DFT-PBE predicts that Hf2CN (P4/mmm, no. 123) has a volume per atom of 12.1 Å³ per atom.

DFT-PBE gives beta-WP2 a volume per atom of 14.9 Å³ per atom. When it is measured, the volume is 14.64 Å³/atom (diffraction).

PBE+D3(BJ) predicts that NbSnS2Se2 (Pm) has a volume per atom of 23.0 Å³ per atom.

DFT-PBEsol predicts that Ga4In2P3As3 (P1, no. 1) has a volume per atom of 23.0 Å³ per atom.

DFT-PBEsol gives ordered ZnTe0.75Se0.25 (P-43m, no. 215) a volume per atom of 26.5 Å³ per atom.

r²SCAN+rVV10 gives ordered LaAl0.5Ga0.5O3 (R-3, no. 148) a volume per atom of 11.3 Å³ per atom.

PET-MAD-S 1.6+D3(BJ) (machine-learned potential) predicts that In2AlGaS6 (R3) has a volume per atom of 19.7 Å³ per atom.

DFT-PBEsol gives NbN (I41md, no. 109) a volume per atom of 10.7 Å³ per atom. Measurements on NbN (Fm-3m) find a volume of 10.47 Å³/atom (diffraction).

DFT (LDA) predicts that ordered AlAs0.5Sb0.5 (P-4m2, no. 115) has a volume per atom of 25.5 Å³ per atom.

DFT-PBEsol predicts that ZnSiBi2 (I-42d, no. 122) has a volume per atom of 30.1 Å³ per atom.

Stillinger-Weber (force field) gives HgTe (F-43m, no. 216) a volume per atom of 33.7 Å³ per atom. When it is measured, the volume is 34.01 Å³/atom (diffraction).

DFT-PBEsol gives zinc-blende Sn0.5Si0.5 a volume per atom of 27.0 Å³ per atom.